{"formula": "Cd2SSe", "sg": "P3m1, no. 156", "xc": "PW91", "cell volume per atom [Å3/atom]": 27.9}
{"formula": "diamond cubic Sn", "xc": "WC", "cell volume per atom [Å3/atom]": 34.7, "measured": "volume 34.19 Å³/atom (diffraction)"}
{"formula": "TaVP2", "sg": "C2, no. 5", "case": "-1% biaxial strain in the (001) plane", "xc": "DFT (r2SCAN)", "cell volume per atom [Å3/atom]": 14.4}
{"formula": "Al3NAs2", "sg": "P3m1, no. 156", "xc": "PBE0", "remark": "doubtful: the run may have ended in a false, metastable or unconverged electronic or spin state", "calculated E_gap [eV]": 0.39}